Calculated properties

ScSbSTe<sub>2</sub> [R3m, #160] (on the lattice of InSbSTe2) was studied in PET-OMat-S+D3(BJ) (machine-learned potential), where its elastic stiffness constant C<sub>44</sub> equals 22.90 GPa and its Poisson's ratio (Voigt–Reuss–Hill average) equals 0.264.
wurtzite indium(III) phosphide [P6<sub>3</sub>mc, #186] was studied in GFN1-xTB (tight binding), where its elastic stiffness constant C<sub>44</sub> equals 20.34 GPa, its Poisson's ratio (Voigt–Reuss–Hill average) equals 0.332, its calculated Vickers hardness (empirical relation) equals 3.870 GPa, its aggregate compressional wave velocity V<sub>P</sub> equals 4.742 km/s, its transverse sound velocity v<sub>t</sub> of the polycrystalline aggregate equals 2.378 km/s and its Θ<sub>D</sub> (elastic) equals 265.6 K. Measurements on InP (F-43m) find a nanoindentation hardness of 6.41 GPa, a longitudinal speed of sound of 5.16 km/s and a Debye temperature of 425 K (quoted as acoustic-phonon Debye temperature, approximate). Measurements on InP (zincblende, F-43m) find a Poisson's ratio of 0.37 (single crystal, 300 K, stress and strain within (111) plane, derived from measured elastic constants, ultrasound velocity) and a transverse speed of sound of 3.1 km/s (300 K).
Within PET-MAD-S 1.6 (machine-learned potential), Hg<sub>4</sub>SSe<sub>2</sub>Te [P3m1, #156] (on the lattice of Cd4SSe2Te) is found to have an elastic stiffness constant C<sub>44</sub> of 9.99 GPa, a Poisson's ratio (Voigt–Reuss–Hill average) of 0.390, an aggregate compressional wave velocity V<sub>P</sub> of 2.929 km/s, a transverse sound velocity v<sub>t</sub> of the polycrystalline aggregate of 1.244 km/s and a Θ<sub>D</sub> (elastic) of 135.7 K.
Within PET-OMat-S (machine-learned potential), Mg3Hg3S5Se [P3m1] is found to have an elastic stiffness constant C<sub>44</sub> of 15.27 GPa, a Poisson's ratio (Voigt–Reuss–Hill average) of 0.347, an aggregate compressional wave velocity V<sub>P</sub> of 3.861 km/s, a transverse sound velocity v<sub>t</sub> of the polycrystalline aggregate of 1.869 km/s and a Θ<sub>D</sub> (elastic) of 212.3 K.
Within DFT-PBE, VCoSi [F-43m, #216] is found to have an elastic stiffness constant C<sub>44</sub> of 112.2 GPa.
FeRu<sub>3</sub>PtNi<sub>3</sub> [P-4m2, #115] was studied in PET-OMat-S (machine-learned potential), where its elastic stiffness constant C<sub>44</sub> equals 144.7 GPa.
RuCoSi<sub>4</sub> [R-3m, #166] was studied in PET-OMat-S (machine-learned potential), where its elastic stiffness constant C<sub>44</sub> equals 67.80 GPa, its Poisson's ratio (Voigt–Reuss–Hill average) equals 0.371, its aggregate compressional wave velocity V<sub>P</sub> equals 6.377 km/s, its transverse sound velocity v<sub>t</sub> of the polycrystalline aggregate equals 2.884 km/s and its Θ<sub>D</sub> (elastic) equals 401.3 K.
Within MACE-MPA-0 (machine-learned potential), ScInAl2N4 [I-4] is found to have an elastic stiffness constant C<sub>44</sub> of 108.5 GPa, a Poisson's ratio (Voigt–Reuss–Hill average) of 0.310, an aggregate compressional wave velocity V<sub>P</sub> of 7.452 km/s, a transverse sound velocity v<sub>t</sub> of the polycrystalline aggregate of 3.907 km/s and a Θ<sub>D</sub> (elastic) of 558.2 K.
copper (Cu) was studied in DFT-PBE, where its elastic stiffness constant C<sub>44</sub> equals 77.72 GPa, its Poisson's ratio (Voigt–Reuss–Hill average) equals 0.338, its aggregate compressional wave velocity V<sub>P</sub> equals 4.830 km/s, its transverse sound velocity v<sub>t</sub> of the polycrystalline aggregate equals 2.390 km/s and its Θ<sub>D</sub> (elastic) equals 348.9 K. When it is measured, the C44 is 75.4 GPa (at room temperature, by averaging published measurements, on single crystals), the Poisson's ratio is 0.35 (fcc, 293 K), the longitudinal speed of sound is 5010 m/s, or 5.01 km/s (298 K, rolled), the transverse speed of sound is 2.33 km/s (annealed) and the Debye temperature is 315 K (fcc, mean value).
Mg<sub>6</sub>ZnSn [P4/mmm, #123] was studied in SevenNet-0 (machine-learned potential), where its elastic stiffness constant C<sub>44</sub> equals 6.32 GPa, its Poisson's ratio (Voigt–Reuss–Hill average) equals 0.407, its aggregate compressional wave velocity V<sub>P</sub> equals 4.015 km/s, its transverse sound velocity v<sub>t</sub> of the polycrystalline aggregate equals 1.589 km/s and its Θ<sub>D</sub> (elastic) equals 192.4 K.
Within MACE-MPA-0+D3(BJ) (machine-learned potential), InGaAl2S6 [R3] is found to have an elastic stiffness constant C<sub>44</sub> of 30.67 GPa, a Poisson's ratio (Voigt–Reuss–Hill average) of 0.328, an aggregate compressional wave velocity V<sub>P</sub> of 6.126 km/s, a transverse sound velocity v<sub>t</sub> of the polycrystalline aggregate of 3.102 km/s and a Θ<sub>D</sub> (elastic) of 392.2 K.
Within PET-OMat-S (machine-learned potential), lonsdaleite (carbon) [P6<sub>3</sub>/mmc, #194] is found to have an elastic stiffness constant C<sub>44</sub> of 465.8 GPa, a Poisson's ratio (Voigt–Reuss–Hill average) of 0.067, a calculated Vickers hardness (empirical relation) of 78.28 GPa, an aggregate compressional wave velocity V<sub>P</sub> of 17.93 km/s, a transverse sound velocity v<sub>t</sub> of the polycrystalline aggregate of 12.21 km/s and a Θ<sub>D</sub> (elastic) of 2214 K. Experiment gives C (diamond, Fd-3m) a Poisson's ratio of 0.068 (from Voigt-averaged single-crystal constants), a Knoop hardness of 7000 kgf/mm² (natural), a longitudinal speed of sound of 18 km/s (293 K), a transverse speed of sound of 12.8 km/s and a Debye temperature of 2230 K.